Pt3Ni4Cu in I4/mmm (external pressure of 15 GPa) was studied in HISS (remark: doubtful), where its net magnetic moment equals 0.51 μB per atom.

Fe2Co5Ni in I4/mmm (-2% uniaxial strain parallel to [001]) was studied in r2SCAN, where its net magnetic moment equals 1.91 μB per atom.

Within LAK, Pd3FePt4 in P4/mmm (in the unit cell of Mn3FePt4) is found to have a net magnetic moment of 0.79 μB per atom.

Ba2MnZn2As2O2 in I4/mmm (collinear AFM, moments changing sign from one (101) plane to the next) was studied in HSE06, where its net magnetic moment equals 0.00 μB per atom.

Within vdW-DF, FeV2TeS5 in Cm is found to have a net magnetic moment of 0.19 μB per atom.

WNi7 in Fm-3m (+2.4% uniaxial strain along [111]) was studied in PBEsol (remark: doubtful), where its net magnetic moment equals 0.07 μB per atom.

Pd5Ni4 in Immm (uniaxial [100] strain of +2%, laterally clamped) was studied in r2SCAN, where its net magnetic moment equals 0.59 μB per atom.

Within PBEsol, CsFe2As2 in I4/mmm is found to have a net magnetic moment of 0.31 μB per atom.

In experiments on unstrained Fe0.75Co0.25 (alloy, Im-3m), the saturation moment per atom is 2.45 μB (magnetization). Fe3Co in Immm ((010) plane strained biaxially by +4.5%) was studied in BEEF-vdW, where its net magnetic moment equals 2.41 μB per atom.

Within BEEF-vdW, IrRhCoCu in P3m1 (parallel spin configuration) is found to have a net magnetic moment of 0.79 μB per atom.

Within PBEsol+SOC, UPt4Sn in F-43m is found to have a net magnetic moment of 0.26 μB per atom.

Within AM05, MnFe2Pt2Ni in P4/mmm (remark: not the ground state) is found to have a net magnetic moment of 1.75 μB per atom.

Ta2Fe3Co in R-3m (UUD spin structure) was studied in PBEsol+SOC, where its net magnetic moment equals 0.04 μB per atom.

Within OFR2, Mn2AlPt in P4/mmm (remark: not the ground state) is found to have a net magnetic moment of 1.76 μB per atom.

Within PBEsol, MnAuPd in I4mm (remark: not the ground state) is found to have a net magnetic moment of 1.35 μB per atom.

Sc4Mn2Fe2Si3Ge in Pm (+3% biaxial strain in the (010) plane, other dimensions held) was studied in HSE06, where its net magnetic moment equals 1.11 μB per atom.

Fe5Ge in P-3m1 ((11-20) plane strained biaxially by +1%, remaining dimensions unchanged) was studied in r2SCAN, where its net magnetic moment equals 2.07 μB per atom.

Fe2Pd9Bi in P4/mmm was studied in PBEsol, where its net magnetic moment equals 0.75 μB per atom.

PbFCl-type GdOCl (-3% uniaxial strain parallel to [001]) was studied in HSE06, where its net magnetic moment equals 2.33 μB per atom.

VMnAl2 in P4/mmm ((001) plane strained biaxially by -1.5%) was studied in LDA, where its net magnetic moment equals 0.53 μB per atom.

Within WC, CsTlVF2Br4 in I-4m2 is found to have a net magnetic moment of 0.11 μB per atom.

Within MS0, BaSrCrSnO6 in F-43m (-1.5% biaxial strain in the (001) plane) is found to have a net magnetic moment of 0.20 μB per atom.

FeAlO4 in I4_1md was studied in OFR2, where its net magnetic moment equals 0.00 μB per atom.

Within HISS, UPdSn in P63/mmc is found to have a net magnetic moment of 1.03 μB per atom.